First-principles data

HSE06 run on Li3MoN3 (Cmc21) finished: calculated least direct gap = 3.28 eV, density = 3.30 g/cm³, energy above competing phases = 69 meV/atom
r²SCAN run on tetragonal Zr4NiCu (I422), (332) surface plane, no spin finished: surface energy = 1.84 J/m²
r²SCAN run on hexagonal Y4InN3 (P63/mmc), (10-12) surface plane finished: work function = 2.85 eV
r²SCAN run on orthorhombic FeIr6Ga5 (Immm) finished: density = 15.65 g/cm³, energy above competing phases = 7 meV/atom, cohesive energy = 5.54 eV/atom, states at Fermi level = 0.38 per eV per atom
r²SCAN run on tetragonal Ga2GeSe (I-42d) finished: lattice thermal conductivity along a at 300 K by the Boltzmann equation in r2SCAN = 9.92 W/(m K), lattice thermal conductivity along b at 300 K by the Boltzmann equation in r2SCAN = 9.92 W/(m K), lattice thermal conductivity along c at 300 K by the Boltzmann equation in r2SCAN = 9.62 W/(m K), free path beyond which half of the heat is carried at 300 K by the Boltzmann equation in r2SCAN = 86.7 nm, mean lattice thermal conductivity with one isotope of each element at 300 K by the Boltzmann equation in r2SCAN = 10.05 W/(m K), share of the heat-carrying phonons' scattering that is by four-phonon collisions at 300 K by the Boltzmann equation in r2SCAN = 9.7 %
r²SCAN+U run on monoclinic CaLaFeSbO6 (P21) finished: energy of formation = -2.62 eV per atom
HSEsol run on rhombohedral InAl(BO3)2 (R-3) finished: calculated least direct gap = 6.26 eV, density = 4.83 g/cm³, energy above competing phases = -5 meV/atom
TASK run on orthorhombic BaCuScS3 (Cmcm) finished: calculated band gap = 1.55 eV [measured: band gap = 2.06 eV (powder, diffuse reflection spectroscopy)]
r²SCAN+rVV10 run on monoclinic Mg2ZnS3 (Cc) finished: energy of formation = -1.41 eV per atom
r²SCAN run on orthorhombic Nd2Co5B4 (Fmmm) finished: density = 8.06 g/cm³, energy above competing phases = 42 meV/atom, states at Fermi level = 0.24 per eV per atom
r²SCAN run on tetragonal LuNi4P2 (P42/mnm), (221) surface plane, no spin finished: surface energy = 1.74 J/m²
PET-MAD, anharmonic (SCPH), on a structure that the potential relaxed and DFT didn't run on YAl3B4O12 (R32), temperature: 300 finished: lowest static frequency in the superlattice at 300 K by SCPH in a learned potential = 78 cm⁻¹, static frequency of the softest mode that doubles the cell at 300 K by SCPH in a learned potential = 78 cm⁻¹, static frequency of the lowest optical mode at Γ, if it's polar, at 300 K by SCPH in a learned potential = 81 cm⁻¹, anharmonicity σ, with zero-point motion, at 300 K by SCPH in a learned potential = 0.21, vibrational free energy at 300 K by SCPH in a learned potential = 93.3 meV per atom, temperature from which it is stable by SCPH in a learned potential = 0.0 K